Computed values

## skippenite (Bi2Se2Te) in R-3m, Cl substituting for Se, 1 in 14
r2SCAN+rVV10 results
calculated largest spacing between adjacent energy levels near the Fermi level: 1.065 eV
calculated energy gap between occupied and unoccupied states: 0.000 eV
experimental value: undoped Bi2Se2Te (alloy, R-3m): band gap 0.25 eV (ARPES at 10-80 K)

## Ca₃La₂ (11-20) surface in R-3m, rhombohedral, d_slab = 5.6 Å
hybrid DFT (HSE06) results
remark: doubtful: it includes the strain energy of another functional's geometry
surface energy γ: 0.66 J/m^2

## ordered In₀.₂₅Ga₀.₇₅P₀.₇₅Sb₀.₂₅ in Cm, monoclinic
DFT (PBEsol) results
average volume per atom: 23.4 Å³/atom

## Pd16Te15Cl in P-6m2
DFT (r2SCAN) results
density of electronic states g(E) within roughly 0.4 eV on either side of the Fermi level: 0.513 states/eV per atom